| Compound | Space group | Case | Functional | Remark | Result | expt. |
|---|---|---|---|---|---|---|
| tetragonal BeZnS2 | P-4m2 | - | r2SCAN meta-GGA | - | mean atomic volume 16.9 Å³ per atom | - |
| CdTe, doped with 10^18 cm⁻³ Na, grown at 900 °C with anion share 0.25 | - | - | VASP (PBEsol) | - | log₁₀(p/cm⁻³) 13.61; acceptor transition level relative to the VBM 0.0498 eV; log₁₀ of the concentration of compensating charges in cm⁻³ 17.93; μ − μ_sat -0.531 eV | - |
| orthorhombic Ni2TbAs2(101) | Pnma | - | r2SCAN meta-GGA | on the Tb side of (101), nearest to Ni | r2SCAN dissociative adsorption energy of CH4 (adjacent fragments) 0.34 eV | - |
| tetragonal Tl2Na2OBr2 | I4/mmm | - | rev-vdW-DF2 | - | mean atomic volume 26.8 Å³ per atom | - |
| phenakite (beryllium silicate) | - | - | r2SCAN meta-GGA | - | mean atomic volume 8.8 Å³ per atom | volume 8.82 Å³/atom (diffraction) |
| rhombohedral Na2GeTeO6 | R3 | - | r2SCAN meta-GGA | - | magnetic moment per atom 0.00 μB per atom | - |
| tetragonal ThTlN | P4/nmm | - | r2SCAN meta-GGA | - | mean specific surface energy of the Wulff polyhedron 0.82 J m-2; surface area fraction of the dominant form on the equilibrium crystal shape 44 %; flatness of the Wulff construction 1.16; elongation of the equilibrium crystal habit 1; nanoparticle formation energy (size 5 nm) -1.103 eV atom⁻¹ | - |
| triclinic Bi2CeCaO6 | P-1 | - | r2SCAN meta-GGA | - | enthalpy of formation -2.37 eV atom⁻¹ | - |
| monoclinic FeNi2Se4 | C2/m | - | r2SCAN meta-GGA | - | ρ 6.50 g cm⁻³; signed distance to the hull of all other phases (positive above) 44 meV/atom; cohesive energy (E_coh) 3.78 eV atom⁻¹; total density of states (TDOS) at EF 0.44 per eV per atom | - |
| orthorhombic Bi4Sm2O9 | P2_12_12 | no spin | r2SCAN meta-GGA | - | ρ 8.17 g cm⁻³ | - |
| BeB2S4 | I-4 | - | r2SCAN meta-GGA | - | mean atomic volume 14.1 Å³ per atom | - |
| orthorhombic SnGe2S6 | Ccce | - | HSE06 hybrid DFT | - | calculated electronic band gap 1.99 eV | - |
| KLaSnO4 | P-421m | - | r2SCAN meta-GGA | - | magnetic moment per atom 0.00 μB per atom | - |
| Zr3Mn3BeAs2 | P-62m | - | r2SCAN meta-GGA | - | enthalpy of formation -0.74 eV atom⁻¹ | - |
| Ta4Si5As3 | P4mm | - | r2SCAN meta-GGA | - | mean atomic volume 15.9 Å³ per atom | - |
| monoclinic VNaTeO5 | P2_1/c | - | r2SCAN meta-GGA | - | self-trapping energy of the electron polaron 1.06 eV; energy of the self-trapped electron level below the conduction band edge 2.33 eV; depth of the small electron polaron state localised on vanadium 2.33 eV | - |
| orthorhombic Bi2Pt5MgCs(001) | Amm2 | - | r2SCAN+rVV10 | - | surface energy σ 0.21 J m-2 | - |
| AgGaTeS | I212121 | - | r2SCAN+rVV10 | - | enthalpy of formation -0.43 eV atom⁻¹ | - |
| Lu3Ga5O12 | Ia-3d | - | r2SCAN meta-GGA | - | magnetic moment per atom 0.00 μB per atom | - |
| Ag on Pd(100), at 260 K and 0.2 ML/s | - | - | VASP (PBE) | - | step-descent barrier 0.469 eV; base-10 logarithm of the areal density of islands in cm⁻² 12.97; uncoated seed fraction at a nominal thickness of 1 ML 22.1 %; atoms incorporated in the seed via site exchange 0.0 % | - |
| BaPr3Ni4 | P2/c | (010) surface, no spin | r2SCAN meta-GGA | - | surface energy σ 0.29 J m-2 | - |
| cubic Be2CuNi | Fm-3m | - | r2SCAN meta-GGA | - | ρ 6.38 g cm⁻³; signed distance to the hull of all other phases (positive above) 25 meV/atom; cohesive energy (E_coh) 4.30 eV atom⁻¹; total density of states (TDOS) at EF 0.36 per eV per atom | - |
| monoclinic hafnium oxide sulfate | C2/c | - | HSE06 hybrid DFT | - | calculated lowest direct bandgap 5.68 eV | - |
| monoclinic PdBeF4 | C2/c | - | r2SCAN meta-GGA | - | ρ 4.09 g cm⁻³; signed distance to the hull of all other phases (positive above) 72 meV/atom; cohesive energy (E_coh) 4.29 eV atom⁻¹ | - |